Calculated properties

We ran HSE06 on 1T-PdSe2 (-2% uniaxial deformation along [0001]) (remark: without LO-TO splitting) and found that its highest optical phonon frequency at Γ is 246 cm⁻¹. Experiment gives unstrained PdSe2 (orthorhombic puckered pentagonal layered, Pbca) a highest zone-centre phonon of 271.5 cm⁻¹ (300 K, Raman).
We ran vdW-DF2 on KNaPH (P3m1) (remark: without LO-TO splitting) and found that its highest optical phonon frequency at Γ is 2112 cm⁻¹.
When Mg2CdZnO4 (Cm) (+0.5% biaxial strain in the (001) plane) is calculated with r2SCAN (remark: without LO-TO splitting), the highest optical phonon frequency at Γ is 566 cm⁻¹.
When TaTiSi (No. 139) is calculated with r2SCAN (remark: without LO-TO splitting), the highest optical phonon frequency at Γ is 414 cm⁻¹.
When NaAuF6 (No. 148) is calculated with SevenNet-0+D3(BJ) (machine-learned potential) (remark: without LO-TO splitting), the highest optical phonon frequency at Γ is 566 cm⁻¹.
When LaAg2GeSi (I4mm) (+2.4% biaxial strain in the (001) plane) is calculated with HSE06 (remark: without LO-TO splitting), the highest optical phonon frequency at Γ is 356 cm⁻¹.
We ran r2SCAN on NbFeAs (No. 216) (remark: without LO-TO splitting) and found that its highest optical phonon frequency at Γ is 284 cm⁻¹.
We ran PBEsol on Sc2HfO4 (No. 65) (remark: without LO-TO splitting) and found that its highest optical phonon frequency at Γ is 513 cm⁻¹.